Calculated properties

Formula & Space group & experiment & Theory & Remark & Result \\
\hline
MnCuNa2O4 & P2/m & - & DFT (r2SCAN) & - & Neel temperature 71 K; Curie Weiss temperature -227 K; fastest magnon speed 13 km/s \\
L11 CuNi & - & - & DFT (r2SCAN) & - & Neel temperature 160 K \\
AlGaFe2Mn2W2 & P-4m2 & - & DFT (r2SCAN) & - & Neel temperature 1200 K; mean field temperature 1520 K; Curie Weiss temperature -792 K; magnon bandwidth 735 meV; fastest magnon speed 130 km/s; slowest magnon speed 110 km/s \\
LaMnInSe3 & Cmcm & - & DFT (r2SCAN) & - & Neel temperature 44 K; slowest magnon speed 1.4 km/s \\
GaMnZr2 & P4/mmm & - & DFT (r2SCAN) & - & Neel temperature 913 K; mean field temperature 1130 K; Curie Weiss temperature 867 K; magnon bandwidth 273 meV; fastest magnon speed 35 km/s \\
Cr2NiS4 & C2/m & Néel temperature 180 K (by neutron diffraction, on a powder) & DFT (r2SCAN) & - & Neel temperature 157 K; mean field temperature 254 K; magnon bandwidth 70 meV \\
MnSc2GeSi & C2/m & - & DFT (r2SCAN) & - & Neel temperature 632 K; mean field temperature 887 K; Curie Weiss temperature -18 K; magnon bandwidth 245 meV \\
FeBaKO3 & Cmce & - & DFT (r2SCAN) & - & Neel temperature 88 K; slowest magnon speed 3.4 km/s \\
Nb3RuS6 & P6322 & - & DFT (r2SCAN) & - & Neel temperature 23 K; mean field temperature 29 K; magnon bandwidth 58 meV \\
IrRh2Ni & I4/mmm & - & DFT (r2SCAN) & With all its spins parallel, the crystal lies 6.2 meV per spin above this order in r2SCAN, which is far less than in the model. So its spins don't follow the model, and none of these values can be relied on & Neel temperature 91 K; mean field temperature 144 K; Curie Weiss temperature 14 K; magnon bandwidth 90 meV; fastest magnon speed 31 km/s \\
CsCl-type IrY & - & - & DFT (r2SCAN) & - & Neel temperature 79 K; mean field temperature 107 K; Curie Weiss temperature 101 K; magnon bandwidth 661 meV \\
SnMnSr & P4/nmm & - & DFT (r2SCAN) & - & Neel temperature 198 K; mean field temperature 549 K; magnon bandwidth 63 meV; fastest magnon speed 18 km/s; slowest magnon speed 8.9 km/s \\
RhFeSrO6 & P312 & - & DFT (r2SCAN) & - & Neel temperature 143 K; mean field temperature 327 K; Curie Weiss temperature -413 K; magnon bandwidth 73 meV; fastest magnon speed 12 km/s \\
C6H4Cl2N2Ni & Pnma & - & r²SCAN+rVV10 & - & Neel temperature 13 K; mean field temperature 63 K; Curie Weiss temperature 61 K; fastest magnon speed 0.62 km/s; slowest magnon speed 0.26 km/s \\
MnMg3O4 & Cmmm & - & DFT (r2SCAN) & - & Neel temperature 55 K; mean field temperature 132 K; Curie Weiss temperature -140 K; magnon bandwidth 14 meV; fastest magnon speed 6.5 km/s; slowest magnon speed 1.8 km/s \\
CrZrSi & Pnma & - & DFT (r2SCAN) & - & Neel temperature 1000 K; slowest magnon speed 87 km/s \\